Calculated properties

r2SCAN meta-GGA run on CsHfCl3 [P63/mmc] finished: formation energy = -1.82 eV/atom
r2SCAN meta-GGA run on SrAu2GeS4 [I222] finished: formation energy = -0.83 eV/atom
MACE-MPA-0 (machine-learned potential) run on SrMg2Li6 [Immm] finished: formation energy = 0.06 eV/atom
r2SCAN meta-GGA run on ScPd6Pb2 [P-62m] finished: volume = 17.7 Å³/atom
MGGAC run on Li3SO4F [P-43m] finished: electron effective mass = 0.72 m_e
MS1 run on ZrAl5C4 [P3m1] finished: formation energy = 0.05 eV/atom
DFT (PBEsol) run on Co7Au2 [P-31m] (remark: without LO-TO splitting) finished: highest zone-center phonon = 301 cm-1
GLLB-SC run on C6H2F4O2 [P21/c], +1% biaxial strain in the (010) plane finished: electron effective mass = 0.75 m_e
r²SCAN+SOC run on BaSrMg2In6 [C222], -4.5% biaxial strain in the (001) plane, other dimensions held finished: density of states within about 0.2 eV of the Fermi level = 0.276 states/eV per atom
r2SCAN meta-GGA run on Cd4HfGeO8 [C2/m] finished: formation energy = -1.89 eV/atom
HSE06+D3 run on C4H10N4O2 [P-1], at 2 GPa (remark: doubtful: the cell may not be fully relaxed) finished: electron effective mass = 1.60 m_e
HSE06 hybrid DFT run on Sr3LaRuZnO8 [Amm2] finished: theoretical band gap = 2.41 eV
r2SCAN meta-GGA run on VGeO4 [Pmmm] finished: density = 5.429 g/cm³, mean distance to the nearest neighbour = 1.891 Å
HSE06 hybrid DFT run on BaB6 [Pm-3m] finished: bulk modulus = 152 GPa
r²SCAN+D3(BJ) run on LiCoCl3 [Cmc21], spins ferromagnetic finished: largest spin moment on one atom = 2.577 μB
HSE06 hybrid DFT run on Sc4SnPTe2 [P2/m] finished: density of states within about 0.2 eV of the Fermi level = 0.322 states/eV per atom
DFT (PBEsol) run on MnNi7 [P-6m2] finished: formation energy = -0.02 eV/atom
DFT (PBEsol) run on FeCo2Ni [I-4m2], +0.8% biaxial strain in the (001) plane finished: strain normal to the (001) plane = -0.989 %
rev-vdW-DF2 run on PtNb2S6 [C2/m], +1.2% biaxial strain in the (001) plane finished: volume = 19.6 Å³/atom
BEEF-vdW run on rhombohedral perovskite LaCuO3, +2% uniaxial strain along [11-20] finished: volume = 12.1 Å³/atom [expt.: unstrained LaCuO3 (R-3c): volume 11.54 Å³/atom (diffraction)]
DFT (PBEsol) run on ScGaAlN3 [P3m1] finished: electron effective mass = 0.46 m_e
DFT (PBEsol) run on Ir2CoPt [P4mm], spins up-down-up-down finished: mean distance to the nearest neighbour = 2.610 Å
HLE17 run on Rb2Sb2TeSe3 [P1] finished: electron effective mass = 0.65 m_e
r²SCAN+rVV10 run on PtCo2NiGe4 [Pm] finished: density of states within about 0.2 eV of the Fermi level = 0.260 states/eV per atom
DFT (PBEsol) run on Li2SiSeO6 [R3] finished: lowest optical phonon at the zone centre (negative if imaginary) = 262.5 cm⁻¹, mean electronic relative permittivity = 3.550, long-wavelength refractive index (mean over directions) = 1.884, birefringence (extraordinary less ordinary index) = -0.224
SevenNet-l3i5 (machine-learned potential) run on CoPtSi2 [Pmc21] finished: lowest optical phonon at the zone centre (negative if imaginary) = 51.45 cm⁻¹
HSE06 hybrid DFT run on Lu3AlTe6 [R-3] finished: theoretical smallest direct gap = 1.724 eV
HSE03 run on Fe2Mn [C2/m], +3% uniaxial strain along [010], other dimensions held finished: magnetic moment = 0.00 μB/atom
r²SCAN+rVV10 run on NbSn2Te6 [C2/m] finished: density of states within about 0.2 eV of the Fermi level = 0.451 states/eV per atom
rVV10 run on GeH3BrClF [Pnma] (remark: without LO-TO splitting) finished: highest zone-center phonon = 2160 cm-1
HSE06 hybrid DFT run on CsUTiTe5 [Pmma], +0.8% biaxial strain in the (001) plane finished: density of states within about 0.4 eV of the Fermi level = 0.293 states/eV per atom, spin polarisation near the Fermi level = 18.84 %, largest spin moment on one atom = 2.087 μB
HSE06 hybrid DFT run on Pb2SnS3 [Immm], started as Imm2 finished: volume = 26.1 Å³/atom